Calculated properties

According to DFT-HSE06, Sb substituting for As in Ge2As2Te5 [P-3m1, No. 164] (1-in-8 replacement) has a calculated largest energy gap near the Fermi level of 0.515 eV and a calculated energy gap between occupied and unoccupied states of 0.515 eV.
At the DFT-PBEsol level, Zr3Ca3Te3S2O16 [P1, No. 1] (distant dopant pair) shows a calculated largest energy gap near the Fermi level of 1.596 eV and a calculated energy gap between occupied and unoccupied states of 1.596 eV.
At the DFT-HSE06 level, IrCa4O6 [R-3c, No. 167] (remark: doubtful: the cell's symmetry or starting geometry may have kept it from a lower structure) shows a calculated largest energy gap near the Fermi level of 2.706 eV.
As measured, undoped Mg3N2 (anti-bixbyite, Ia-3) has a band gap of 2.8 eV. According to DFT-r2SCAN, P substituting for N (6-fold site) in Mg3N2 [P63/mmc] (1 in 28) has a calculated largest energy gap near the Fermi level of 1.936 eV and a calculated energy gap between occupied and unoccupied states of 1.936 eV.
At the PBEsol0 level, Nb substituting for Hf in Hf2PbSrO6 [Amm2, No. 38] (1-in-6 replacement) shows a calculated largest energy gap near the Fermi level of 2.645 eV, a calculated energy gap between occupied and unoccupied states of 2.273 eV, a total spin moment per cell of 1 μ_B and a highest spin moment of any atom of 0.469 μ_B.
At the HISS level, a neutral Ga-site vacancy in Al2Ga2InN5 [Imm2, No. 44] (30-atom host supercell) shows a calculated largest energy gap near the Fermi level of 1.295 eV, a calculated energy gap between occupied and unoccupied states of 1.295 eV, a total spin moment per cell of 3 μ_B and a highest spin moment of any atom of 0.678 μ_B.
According to PBE0, BeCu2Cl4 [I-42m] has a calculated largest energy gap near the Fermi level of 4.785 eV and a calculated energy gap between occupied and unoccupied states of 4.785 eV.
According to DFT-HSE06, a neutral F-site vacancy (10-fold site) in Pb2SrF6 [Immm, No. 71] (36-atom host supercell) has a calculated largest energy gap near the Fermi level of 3.784 eV, a calculated energy gap between occupied and unoccupied states of 1.258 eV, a total spin moment per cell of 1 μ_B and a highest spin moment of any atom of 0.097 μ_B.
According to DFT-HSE06, RuAsSe [P21] has a calculated largest energy gap near the Fermi level of 1.695 eV and a calculated energy gap between occupied and unoccupied states of 1.695 eV.
At the TM level, the neutral Al self-interstitial in AlGa2InO6 [R-3, No. 148] (40-atom host supercell) shows a calculated largest energy gap near the Fermi level of 1.785 eV and a calculated energy gap between occupied and unoccupied states of 0.000 eV.
According to DFT-HSE06, a neutral O vacancy (site 1 of 2) in Sr2AlNbO6 [I4/m] (40-atom cell) has a calculated largest energy gap near the Fermi level of 3.331 eV and a calculated energy gap between occupied and unoccupied states of 1.224 eV.
According to HISS, a neutral Ga-site vacancy in GaYF6 [Fm-3m, No. 225] (32-atom host supercell) has a calculated largest energy gap near the Fermi level of 7.977 eV, a calculated energy gap between occupied and unoccupied states of 0.761 eV, a total spin moment per cell of 3 μ_B and a highest spin moment of any atom of 0.515 μ_B.
According to DFT-PBEsol, RuLi2Na2O4 [C2/m, No. 12] (remark: not the ground state; doubtful) has a calculated largest energy gap near the Fermi level of 0.719 eV.
At the WC level, In2ScN3 [Immm, No. 71] shows a calculated largest energy gap near the Fermi level of 0.782 eV and a calculated energy gap between occupied and unoccupied states of 0.782 eV.
As measured, TiSnO3 (R-3) has a band gap of 1.82 eV (powder, diffuse reflectance). At the DD-PBE0 level, tetragonal perovskite TiSnO3 shows a calculated largest energy gap near the Fermi level of 2.199 eV and a calculated energy gap between occupied and unoccupied states of 2.199 eV.
As measured, undoped As2O3 (phase not stated) has a band gap of 4.0 eV (approximate value). According to r²SCAN+D3(BJ), Ge substituting for As in As2O3 [C2, No. 5] (1-in-12 replacement) has a calculated largest energy gap near the Fermi level of 2.319 eV and a calculated energy gap between occupied and unoccupied states of 1.211 eV.
At the optB86b-vdW level, BaCu2O2 [I41/amd] shows a calculated largest energy gap near the Fermi level of 1.396 eV and a calculated energy gap between occupied and unoccupied states of 1.396 eV.
At the DFT-HSE06 level, Cd substituting for Cu in SnCu2MgSe4 [Pmn21, No. 31] (1-in-8 replacement) (remark: doubtful) shows a calculated largest energy gap near the Fermi level of 0.899 eV.
Experimentally, undoped Ca3SiO (Imma) has a band gap of 0.87 eV (powder, diffuse reflectance). According to DFT-HSE06, H substituting for O in Ca3SiO [Imma] (1 in 6) has a calculated largest energy gap near the Fermi level of 0.733 eV and a calculated energy gap between occupied and unoccupied states of 0.000 eV.
According to DD-RSH-CAM, Ir2VTaGe2 [Pm, No. 6] has a calculated largest energy gap near the Fermi level of 1.152 eV and a calculated energy gap between occupied and unoccupied states of 1.152 eV.
At the DFT-HSE06 level, a neutral S-site vacancy in Hg4MgSTe4 [Imm2, No. 44] (50-atom host supercell) shows a calculated largest energy gap near the Fermi level of 0.816 eV and a calculated energy gap between occupied and unoccupied states of 0.816 eV.
According to DFT-HSE06, Hf substituting for Lu in LuFrS2 [P63/mmc, No. 194] (1-in-8 replacement) (remark: doubtful: the k-mesh, or the interpolation on it, may be too coarse) has a calculated largest energy gap near the Fermi level of 2.502 eV, a total spin moment per cell of 0.500 μ_B and a highest spin moment of any atom of 0.080 μ_B.
At the DFT-HSE06 level, a neutral Pb vacancy (site 2 of 4) in Pb7STe6 [P-1] (28-atom cell) shows a calculated largest energy gap near the Fermi level of 1.109 eV and a calculated energy gap between occupied and unoccupied states of 0.000 eV.
When undoped TaKO3 (perovskite, Pm-3m) is measured, the band gap is 3.5 eV (approximate). According to DFT-r2SCAN, a neutral O-site vacancy (site 2 of 3) in TaKO3 [Cmmm, No. 65] (40-atom host supercell) (remark: doubtful: the moment doesn't fit the electron count, so bands are partly filled on this k-mesh) has a calculated largest energy gap near the Fermi level of 2.268 eV and a calculated energy gap between occupied and unoccupied states of 0.000 eV.